L12 PtCo₃, using the PtCu₃ cell parameters
functional: EAM (force field)
lowest zone-center optical phonon frequency (negative if imaginary): 151.4 cm-1

YScN2 (C2/m)
functional: PET-MAD-S 1.6 (machine-learned potential)
formation energy per atom: -2.05 eV per atom

indium(II) sulfide (I4/mmm), external pressure of 1.5 GPa
functional: DFT-r2SCAN
average volume per atom: 21.9 A^3/atom
lab value: InS (Pnnm) at ambient pressure: volume 23.29 Å³/atom (diffraction)

Al5 Ir6 Si1 (Cmmm), using the Co₆Al₅Si cell parameters
functional: HSEsol
near-Fermi-level density of states (DOS, window half-width ≈ 0.4 eV): 0.359 states/eV per atom

strontium tungsten oxide (P2/c)
functional: M05
calculated direct band gap: 6.029 eV

As2 Ga1 In2 P1 (I-4m2)
functional: DFT-PBEsol
arithmetic mean of the Voigt and Reuss shear moduli: 32.56 GPa
Young's modulus (Voigt–Reuss–Hill average): 83.30 GPa
C11: 112.3 GPa
C12: 27.12 GPa
C13: 48.51 GPa
C33: 93.25 GPa

ordered Ga₀.₂₅Al₀.₇₅P₀.₅As₀.₅ (Cmm2)
functional: DFT-HSE06
calculated band gap: 1.95 eV

Ge3 Pb1 Te4 (R3m)
functional: DFT-HSE06
average volume per atom: 30.4 A^3/atom